Calculated properties

[r2SCAN meta-GGA] Pb₃NiO₄ [R3̄c, no. 167]: highest spin magnetic moment among all atomic sites = 1.386 μB
[HSE06+D3(BJ)] HfVS₄ [C2/m, no. 12], using the HfSnS₄ cell parameters: highest spin magnetic moment among all atomic sites = 1.146 μB
[PBE+U] RbV₄O₉ [Ama2, no. 40]: highest spin magnetic moment among all atomic sites = 1.820 μB
[PBEsol+U] CsNiF3 [Pm-3m] (remark: not the ground state): highest spin magnetic moment among all atomic sites = 1.897 μB [experiment: CsNiF3 (P63/mmc): ordered moment = 2.26 μB (for Ni, neutron diffraction)]
[HSE12s] NiZrO₃ [R3̄, no. 148]: highest spin magnetic moment among all atomic sites = 1.811 μB
[r2SCAN-L] LiMnPO [Pmma]: highest spin magnetic moment among all atomic sites = 2.750 μB
[HSE06 hybrid DFT] U₂N₂Te [I4/mmm, no. 139], applied [100]–[001] shear of +5.4%: highest spin magnetic moment among all atomic sites = 1.532 μB
[DFT (PBEsol)] BaPrAlO4 [Fmm2]: highest spin magnetic moment among all atomic sites = 1.881 μB
[HSE06 hybrid DFT] HfFe2Al [Fm-3m], +1% uniaxial strain along [110]: highest spin magnetic moment among all atomic sites = 0.740 μB
[DFT (PBEsol)] Rh2MnIn [P4/mmm], spins parallel: highest spin magnetic moment among all atomic sites = 3.528 μB, electronic density of states near the Fermi level (within about 0.4 eV) = 0.642 states/eV per atom, spin polarisation in the vicinity of the Fermi level = 63.85 %
[HSE12s] rutile VO₂ [P4₂/mnm, no. 136], applied [110]–[001] shear of +2.25% (remark: doubtful: the cells may be in different spin or electronic states, so their differences needn't come from the stated change): highest spin magnetic moment among all atomic sites = 0.910 μB
[BLYP] LaNiO6Cl [P312] (remark: not the ground state): highest spin magnetic moment among all atomic sites = 0.000 μB
[r2SCAN meta-GGA] BaNi₂Ge₂O₈ [P3̄, no. 147]: highest spin magnetic moment among all atomic sites = 1.980 μB
[DFT (PBEsol)] MnBAsO [Pmc2₁, no. 26]: highest spin magnetic moment among all atomic sites = 3.411 μB
[DFT (PBEsol)] NiTiO₃ [R32, no. 155], R32 ordering, 75% unlike pairs: highest spin magnetic moment among all atomic sites = 1.484 μB, energy relative to the R3̄ ordering with 25% unlike pairs = 25.92 meV atom⁻¹ [experiment: NiTiO3 (ilmenite, R-3): ordered moment = 2.25 μB (for Ni)]
[r2SCAN meta-GGA] Cs₂CuVO₄ [Cmc2₁, no. 36]: highest spin magnetic moment among all atomic sites = 0.000 μB
[OFR2] CuMn₂Se₄ [Fd3̄m, no. 227], ferromagnetic alignment: highest spin magnetic moment among all atomic sites = 2.964 μB
[HSE06 hybrid DFT] VZrS4 [I-4]: highest spin magnetic moment among all atomic sites = 1.054 μB
[DFT (PBEsol)] Co₃Zn₂B₂ [Cmmm, no. 65], ferromagnetic (001) planes stacked antiferromagnetically: highest spin magnetic moment among all atomic sites = 0.783 μB, ΔE vs. the FM-initialized calculation = -3.42 meV per Co atom
[DFT-LDA] MoInO4 [Cmmm]: highest spin magnetic moment among all atomic sites = 0.789 μB
[r2SCAN meta-GGA] RuYF₆ [R3̄m, no. 166], using the RuAuF₆ cell parameters (remark: doubtful): highest spin magnetic moment among all atomic sites = 0.722 μB
[revTPSS] MnSeO₄ [Cmcm, no. 63]: highest spin magnetic moment among all atomic sites = 4.463 μB [experiment: ordered moment = 4.76 μB (α, NiSO4 type, for Mn, 5 K, neutron diffraction)]
[WC] Ti5Co4Al [P4/mmm], -2% biaxial strain in the (110) plane: highest spin magnetic moment among all atomic sites = 0.576 μB
[HSEsol] LiFeI₄ [P2/m, no. 10]: highest spin magnetic moment among all atomic sites = 3.900 μB